Calculated properties

ScNiGe in Pnma
functional: r²SCAN
V/N: 15.4 Å³/atom

AuCu3-type YSn3 in Pm-3m
functional: PBEsol
V/N: 25.0 Å³/atom

CdAl4P4S in Cm
functional: r²SCAN+D4
V/N: 21.0 Å³/atom

RuPt4Pd in P4/mmm
functional: r²SCAN+D3(BJ)
V/N: 14.7 Å³/atom

M-YNbO4
functional: SevenNet-0 (machine-learned potential)
V/N: 12.8 Å³/atom
experiment: volume = 12.22 Å³/atom (diffraction)

K2SBr5Cl in I4mm
functional: HSE06
V/N: 30.8 Å³/atom

Y6AsN2S2 in C2/m
functional: PBEsol
V/N: 19.8 Å³/atom

Mg2ZnCdTe4 in I-4
functional: PBEsol
V/N: 32.2 Å³/atom

Co3Pt in I4/mmm
functional: PBEsol
V/N: 11.7 Å³/atom

Ti3Co3NiPtAl2 in Cm
functional: PBEsol
V/N: 12.9 Å³/atom

Sn8Bi2AsP3 in Pm
functional: PBEsol
V/N: 25.4 Å³/atom

Ti2TaNb8 in C2/m
functional: PBEsol
V/N: 17.3 Å³/atom

La2Pd5Pt3Al6 in Pm
functional: PBEsol
V/N: 17.3 Å³/atom

LaRhGa4SiGe in P4mm
functional: LDA
V/N: 17.9 Å³/atom

NbPtCu2Ni2 in Imm2
functional: PBEsol
V/N: 12.3 Å³/atom

Pb3SSe2 in C2/m
functional: PET-MAD-S 1.6 (machine-learned potential)
V/N: 28.6 Å³/atom

TiAu4Zn3 in Cmmm
functional: PBEsol
V/N: 15.6 Å³/atom

CrIrAl2 in Fm-3m
functional: PET-OMat-S (machine-learned potential)
V/N: 13.9 Å³/atom

Ag2O3 in Fdd2
functional: r²SCAN+D4
V/N: 12.3 Å³/atom
experiment: volume = 12.36 Å³/atom (diffraction)

PbMn2I6 in C2/m
functional: r²SCAN+D3(BJ)
V/N: 37.1 Å³/atom

WSeTe in C2/m
functional: r²SCAN+D3(BJ)
V/N: 23.7 Å³/atom

Cu3AgHg2Si2S8 in P1
functional: HSE06
V/N: 20.2 Å³/atom

fluorite-type HgF2
functional: r²SCAN
V/N: 14.2 Å³/atom
experiment: volume = 14.17 Å³/atom (diffraction)

Co2Sb3 in R-3c
functional: PET-OMat-S (machine-learned potential)
V/N: 19.5 Å³/atom

CaRuCuSi2 in I-4m2
functional: r²SCAN+SOC
V/N: 16.3 Å³/atom

NaLiRaSnSe4 in I-4
functional: PBEsol
V/N: 28.4 Å³/atom

BiIn3S6 in P2_1/m
functional: PBEsol
V/N: 23.0 Å³/atom

Ca4BiSb3Se8F4 in I4mm
functional: rev-vdW-DF2
V/N: 23.0 Å³/atom

RuNi2Cu2Al5 in Amm2
functional: r²SCAN
V/N: 12.5 Å³/atom

BaMg2N2O8 in P-3
functional: LDA
V/N: 12.9 Å³/atom

WO3 in R-3c
functional: r²SCAN
V/N: 13.1 Å³/atom
experiment: WO3 (P21/c): volume = 13.22 Å³/atom (diffraction)

Li2CaBr4 in C2/m
functional: PBEsol
V/N: 27.8 Å³/atom